DFT results

| formula | symmetry | case | functional | remark | result | experiment |
|---|---|---|---|---|---|---|
| rhombohedral Zn7Nb6 | #166 | - | DFT (r2SCAN) | - | rms displacement of Nb along c at 298 K 0.061 Å; rms displacement of Nb perpendicular to c at 298 K 0.063 Å; rms displacement of Zn along c at 298 K 0.074 Å; rms displacement of Zn perpendicular to c at 298 K 0.069 Å | - |
| CaPdP2O7 | Imma | - | DFT (r2SCAN) | - | theoretical E_g 0.8 eV | - |
| orthorhombic PtLa | #63 | - | DFT (r2SCAN) | - | Fermi-surface rms of the electron group velocity 0.62 ×10⁶ m/s; electron–phonon coupling-weighted log-average phonon energy ħω_log 8.4 meV; α²F(ω)/ω-weighted RMS phonon energy 9.9 meV; EPC constant λ × second moment of the phonon energy ⟨ω²⟩ 44 meV²; phonon energy ħω where cumulative λ(ω) reaches λ/2 8.8 meV; highest phonon energy ħω_max 18 meV | - |
| Zn3InAlO6 | R3m | - | DFT (r2SCAN) | - | mean vibrational wavenumber of the Zn sublattice 189 1/cm; mean vibrational wavenumber of the In sublattice 179 1/cm; mean vibrational wavenumber of the Al sublattice 422 1/cm; mean vibrational wavenumber of the O sublattice 463 1/cm | - |
| tetragonal Ti2CN | #123 | - | DFT (r2SCAN) | - | sum of the 0 K compliance matrix elements S11 and S12 1.59 1/TPa; elastic compliance S13 at 0 K -0.37 1/TPa; elastic compliance S33 at 0 K 1.95 1/TPa | - |
| NaFePO4 | Pnma | - | r²SCAN+U | - | P rms displacement from equilibrium along a, ⟨u_a²⟩^(1/2), at 298 K 0.065 Å; u_rms(P) along b at 298 K 0.076 Å; rms displacement of P along c at 298 K 0.066 Å; O rms displacement from equilibrium along a, ⟨u_a²⟩^(1/2), at 298 K 0.099 Å; u_rms(O) along b at 298 K 0.095 Å; rms displacement of O along c at 298 K 0.094 Å | - |
| hexagonal Ce3B2O6Cl3 | #176 | - | r²SCAN+U | - | mean vibrational wavenumber of the Ce sublattice 120 1/cm; mean vibrational wavenumber of the B sublattice 901 1/cm; mean vibrational wavenumber of the O sublattice 464 1/cm; mean vibrational wavenumber of the Cl sublattice 163 1/cm | - |
| orthorhombic Co7O12As2 | #74 | at T = 300 K | r²SCAN+U | - | wavenumber below which vibrational modes carry 50% of the heat current 63 1/cm; wavenumber below which vibrational modes carry 90% of the heat current 115 1/cm | - |
| rhombohedral CrMnK3O8 | #160 | - | DFT (r2SCAN) | signs depend on the cell's orientation | r33 (electronic contribution) -28.6 pm/V; r13 (electronic contribution) 5.20 pm/V; r51 (electronic contribution) 4.42 pm/V; r22 (electronic contribution) 0.47 pm/V | - |
| triclinic FeB2O4 | #2 | at T = 300 K | r²SCAN+U | - | wavenumber below which modes carry 50% of the heat in a polycrystal with 100 nm grains 161 1/cm; wavenumber below which modes carry 90% of the heat in a polycrystal with 100 nm grains 566 1/cm | - |
| rhombohedral Al6Ge5 | #167 | - | DFT (r2SCAN) | - | thermal pressure slope ∂P_th/∂T along a at room temperature 1.8 MPa/K; compressive thermal stress along b per unit temperature rise in a fixed cell at room temperature 1.8 MPa/K; thermal pressure coefficient along the c axis at room temperature 2.0 MPa/K | - |
| rhombohedral zinc(II) oxide | #160 | at T = 300 K | DFT (r2SCAN) | - | κ_L 41 W/(m K); lattice thermal conductivity κ_l in the absence of isotopic disorder 45 W/(m K); κ_lat (grain size 100 nm) 19 W/(m K); lattice thermal diffusivity α_L 14 mm²/s; C_V/V 2.81 MJ/(m³ K); heat-capacity-weighted mean anharmonic linewidth relative to frequency (%) 0.74 | ZnO (P63mc): thermal conductivity = 54 W/(m K) (300 K, handbook value) |
| orthorhombic IrYSi | #62 | - | DFT (r2SCAN) | - | root-mean-square displacement of Y along one axis at 0 K 0.037 Å; root-mean-square displacement of Ir along one axis at 0 K 0.030 Å; root-mean-square displacement of Si along one axis at 0 K 0.047 Å | - |
| monoclinic Ga2Sr3P4 | #15 | - | DFT (r2SCAN) | - | average on-site harmonic force constant for strontium 72 N/m; average on-site harmonic force constant for gallium 132 N/m; average on-site harmonic force constant for phosphorus 121 N/m | - |
| monoclinic indium vanadate | #12 | electron carriers | r²SCAN with spin–orbit coupling | - | S (300 K, doping 1e+18 cm⁻³) -672 μV/K; S (300 K, doping 1e+19 cm⁻³) -474 μV/K; S (300 K, doping 1e+20 cm⁻³) -279 μV/K; S (300 K, doping 1e+21 cm⁻³) -97 μV/K | - |
| orthorhombic La4N2S3 | #58 | - | r²SCAN with spin–orbit coupling | - | intrinsic carrier concentration at 900 K 3.1e+16 cm⁻³ | - |